cubic perovskite CsCaF3 (Pm-3m): theory against experiment

### C11
| source | value | notes |
|---|---|---|
| DFT-PBE | 92.32 GPa | calculated |
| SevenNet-l3i5 (machine-learned potential) | 90.22 GPa | calculated |
| DFT-PBEsol | 108.2 GPa | calculated |
| DFT-r2SCAN | 113.6 GPa | calculated |
| PW91 | 100.4 GPa | calculated |
| PET-OMat-S (machine-learned potential) | 91.83 GPa | calculated |
| DFT (LDA) | 133.8 GPa | calculated |
| PET-OMAD-S (machine-learned potential) | 106.1 GPa | calculated |
| PBE+U | 92.91 GPa | calculated |
| expt. | 102 GPa | - |

### Shear modulus
| source | value | notes |
|---|---|---|
| r2SCAN+rVV10 | 32 GPa | calculated |
| PW91 | 28.15 GPa | calculated |
| PET-OMat-S (machine-learned potential) | 27.05 GPa | calculated |
| PET-OMAD-S (machine-learned potential) | 29.9 GPa | calculated |
| DFT-r2SCAN | 31 GPa | calculated |
| DFT (LDA) | 33.84 GPa | calculated |
| DFT-PBE | 26.7 GPa | calculated |
| SevenNet-l3i5 (machine-learned potential) | 26.98 GPa | calculated |
| PBE+U | 26.81 GPa | calculated |
| DFT-PBEsol | 29.32 GPa | calculated |
| expt. | 30.6 GPa | Voigt average of measured elastic constants |

### C12
| source | value | notes |
|---|---|---|
| PET-OMat-S (machine-learned potential) | 24.61 GPa | calculated |
| DFT-r2SCAN | 26.94 GPa | calculated |
| DFT-PBE | 24.56 GPa | calculated |
| DFT-PBEsol | 26.45 GPa | calculated |
| PBE+U | 24.57 GPa | calculated |
| SevenNet-l3i5 (machine-learned potential) | 22.33 GPa | calculated |
| PET-OMAD-S (machine-learned potential) | 25.88 GPa | calculated |
| PW91 | 25.98 GPa | calculated |
| DFT (LDA) | 31.58 GPa | calculated |
| expt. | 25.3 GPa | - |

### C44
| source | value | notes |
|---|---|---|
| DFT-PBEsol | 23.44 GPa | calculated |
| DFT (LDA) | 25.53 GPa | calculated |
| PBE+U | 22.78 GPa | calculated |
| PET-OMat-S (machine-learned potential) | 23.38 GPa | calculated |
| PET-OMAD-S (machine-learned potential) | 24.51 GPa | calculated |
| SevenNet-l3i5 (machine-learned potential) | 23.13 GPa | calculated |
| DFT-r2SCAN | 24.86 GPa | calculated |
| PW91 | 23.34 GPa | calculated |
| DFT-PBE | 22.83 GPa | calculated |
| expt. | 25.5 GPa | - |

### Lattice constant a
| source | value | notes |
|---|---|---|
| DFT-PBEsol | 4.496 Å | calculated |
| DFT-PBE | 4.583 Å | calculated |
| DFT-r2SCAN | 4.526 Å | calculated |
| expt. | 4.526 Å | - |
| expt. | 4.522 Å | perovskite, cubic or pseudocubic cell |

### Bulk modulus
| source | value | notes |
|---|---|---|
| DFT-PBE | 46.93 GPa | calculated |
| r2SCAN+rVV10 | 58 GPa | calculated |
| PET-OMAD-S (machine-learned potential) | 52.63 GPa | calculated |
| DFT-PBEsol | 53.77 GPa | calculated |
| DFT (LDA) | 65.65 GPa | calculated |
| PBE+U | 47.35 GPa | calculated |
| SevenNet-l3i5 (machine-learned potential) | 44.96 GPa | calculated |
| PET-OMat-S (machine-learned potential) | 47.02 GPa | calculated |
| PW91 | 50.78 GPa | calculated |
| DFT-r2SCAN | 55 GPa | calculated |
| expt. | 50.9 GPa | from measured elastic constants |